Simulation summary

According to hybrid DFT (HSE06), Pb4SnSe3Te2 [I4mm] (+1% biaxial strain in the (001) plane) has a strain perpendicular to the (001) plane of -0.269 %.
According to LAK, Sr2Zn3Al5 [P-4m2] (remark: doubtful: it includes the strain energy of another functional's geometry) has an E$_{form}$ of -0.26 eV atom⁻¹.
At the DFT (PBEsol) level, tetragonal ClErLa2O4 [P4/mmm, tetragonal] (remark: not the ground state; doubtful: the run may have ended in a false, metastable or unconverged electronic or spin state) shows a D(E) averaged from about 0.2 eV below to about 0.2 eV above E$_F$ of 0.772 states/eV per atom and a spin polarisation near the Fermi level of -100 %.
At the hybrid DFT (HSE06) level, orthorhombic VKHFI$_2$ [Pmmm, #47] shows a net spin moment of 0.33 μB per atom.
According to optPBE-vdW, orthorhombic CrBrI$_2$ [Cmcm, #63] (remark: not the ground state) has a net spin moment of 0.75 μB per atom.
According to DFT (PBEsol), tetragonal Ir$_6$CrHf [P4/mmm, #123] has an isotropic aggregate V$_P$ of 5.423 km s⁻¹, a transverse elastic wave velocity in the polycrystal of 3.149 km s⁻¹ and a θ$_D$ from the mean sound velocity of 428.6 K.
According to DFT (r2SCAN), cubic NiV$_3$N [Pm$\bar{3}$m, #221] has a min. optical phonon freq. at Γ (imag. as negative) of 149.9 cm^-1.
According to r2SCAN+rVV10, trigonal Mo$_3$ZrSe$_2$Te$_6$ [P3m1, #156] has a volume of 25.7 Å3/atom.
At the GW (G₀W₀@r2SCAN) level, rhombohedral Ga$_5$In$_2$P$_6$Sb [R3m, #160] shows a calculated band gap of 0.92 eV.
At the PET-MAD-S 1.6 (machine-learned potential) level, SrAg2Al2 [P4/nmm] shows a bulk modulus of 59 GPa.
At the DFT (PBEsol) level, hexagonal zinc monosulfide [P6$_3$mc, #186] shows a volume of 19.2 Å3/atom. Measurements on ZnS (4-layer polytype, P63mc) find a volume of 19.81 Å³/atom (diffraction).
At the TASK level, orthorhombic RbCs$_3$OI$_2$ [Immm, #71] shows a calculated lowest direct bandgap of 3.286 eV.